First-principles data

| Crystal | Symmetry | Case | Method | Remark | Result | experimental value |
|---|---|---|---|---|---|---|
| LaZnGeI | R$\bar{3}$m, rhombohedral | - | r2SCAN+D3(BJ) | - | formation energy per atom -1.10 eV atom⁻¹ | - |
| Sn7Ge5C2 | Cm | - | PET-MAD-S 1.6 (machine-learned potential) | - | compression modulus 59 GPa | - |
| Sb4Te3 | R-3m | -1.2% uniaxial strain along [0001] | r2SCAN+D3(BJ) | - | E$_{strain}$ 0.383 meV atom⁻¹; uniaxial normal stress (compression negative) -0.319 GPa | - |
| FePt$_2$Ag | P4/mmm, tetragonal | - | SevenNet-0 (machine-learned potential) | - | lowest ω$_{opt}$(Γ) (< 0 if imaginary) 69.21 cm-1 | - |
| TaCo$_4$Al$_5$ | P4/mmm, tetragonal | - | r2SCAN | - | density of states within about 0.2 eV of the Fermi energy 0.398 states/eV per atom | - |
| Ti$_2$Nb$_2$AgCu$_5$ | P4mm, tetragonal | - | WC | doubtful: it includes the strain energy of another functional's geometry | formation energy per atom 0.05 eV atom⁻¹ | - |
| Ta$_6$FeBi$_2$ | P$\bar{6}$2m, hexagonal | on the lattice of Ta6FeSb2 | HSE06 | - | density of states within about 0.2 eV of the Fermi energy 0.456 states/eV per atom | - |
| CaFeSi2O6 | C2/c | spins alternating (001) planes | LAK | - | total magnetic moment per atom 0.00 μB per atom | - |
| nickel oxide | R$\bar{3}$m, rhombohedral | +1.5% uniaxial strain along [1-100], other dimensions held | PBEsol+SOC | - | total magnetic moment per atom 0.00 μB per atom | - |
| BeCd$_5$Te$_6$ | P3m1, trigonal | - | HSE06 | - | calculated band gap 1.69 eV | - |
| Co$_4$Ni$_5$Pt | Amm2, orthorhombic | - | PBEsol | - | a 3.508 Å; b 3.506 Å; unit-cell edge length c 17.77 Å; ρ 11.00 g/cm^3; average nearest-neighbor distance 2.454 Å; shortest Pt nearest-neighbour distance 2.480 Å | - |
| C4H7BrINSe2 | Cc | - | r2SCAN | - | formation energy per atom -0.13 eV atom⁻¹ | - |
| C$_3$H$_5$AuClN | P2$_1$/m, monoclinic | - | rVV10 | without LO-TO splitting | highest Γ-point phonon frequency 3048 cm-1 | - |
| Co$_3$Pt$_2$Ni$_3$ | R3m, rhombohedral | - | EAM (force field) | - | lowest ω$_{opt}$(Γ) (< 0 if imaginary) 34.10 cm-1 | - |
| ordered ZnSn0.5Si0.5Sb2 | I-4, No. 82 | - | optPBE-vdW | - | V/N 31.0 A^3/atom | - |
| InGaZnO4 | R3m | - | DSH | - | calculated band gap 4.10 eV | InGaZnO4 (R-3m): band gap 3.5 eV (single crystal) |
| nickel monoaluminide | R$\bar{3}$m, rhombohedral | - | PBEsol | - | Debye characteristic temperature from elastic data 493.7 K | - |
| K$_2$Au$_2$SeS$_5$ | C2, monoclinic | - | LDA | - | calculated band gap 1.56 eV | - |
| MgGd3O | R-3m | - | HSE06 | - | total magnetic moment per atom 0.00 μB per atom | - |
| Ge$_3$Si$_2$ | Imma, orthorhombic | - | SCAN+rVV10 | - | V/N 21.3 A^3/atom | - |
| TaMo2Se4Te2 | P3m1 | - | rev-vdW-DF2 | - | formation energy per atom -0.49 eV atom⁻¹ | - |
| Ir7RhNi2 | P3m1 | - | PET-OMat-S (machine-learned potential) | - | isotropic shear modulus μ (Hill approximation) 109.9 GPa; VRH-averaged elastic modulus E 293.1 GPa; single-crystal elastic constant C11 498.6 GPa; single-crystal elastic constant C12 197.3 GPa; single-crystal elastic constant C13 195.7 GPa; single-crystal elastic constant C33 470.5 GPa | - |
| Fe$_4$CoNi$_2$ | Fmm2, orthorhombic | +2% biaxial strain in the (001) plane | PBEsol | - | a 2.895 Å; b 3.998 Å; unit-cell edge length c 26.93 Å; ρ 8.516 g/cm^3; average nearest-neighbor distance 2.398 Å; shortest Co nearest-neighbour distance 2.409 Å | - |
| CdTlN$_3$O$_6$ | R3, rhombohedral | - | HSE06 | - | V/N 14.5 A^3/atom | volume 14.07 Å³/atom (diffraction) |
| Tl$_3$Bi | P6$_3$/mmc, hexagonal | - | r2SCAN | - | density of states within about 0.2 eV of the Fermi energy 0.400 states/eV per atom | - |
| boron phosphide | P6$_3$/mmc, hexagonal | +1.5% biaxial strain in the (0001) plane, other dimensions held | HSE06 | - | calculated band gap 1.24 eV | unstrained BP (F-43m): band gap 2.1 eV |
| Pd$_{10}$AlGaAs$_2$ | I4/mmm, tetragonal | - | HSE06 | without LO-TO splitting | highest Γ-point phonon frequency 269 cm-1 | - |
| NiPtAl$_{12}$ | P$\bar{1}$, triclinic | - | HSE06 | - | density of states within about 0.4 eV of the Fermi energy 0.295 states/eV per atom | - |
| CoAgAl2 | Fm-3m | - | LDA | doubtful: it includes the strain energy of another functional's geometry | formation energy per atom -0.20 eV atom⁻¹ | - |
| In7As5Sb2 | R3m | - | PET-OMAD-S+D3(BJ) (machine-learned potential) | without LO-TO splitting | highest Γ-point phonon frequency 226 cm-1 | - |
| In$_3$Al$_2$Ga$_2$Sb$_2$As$_5$ | Cm, monoclinic | - | AK13 | - | CBM effective mass 0.08 m0 | - |
| Ag$_4$Ni$_4$Bi | I4/mmm, tetragonal | - | PBEsol | - | formation energy per atom 0.26 eV atom⁻¹ | - |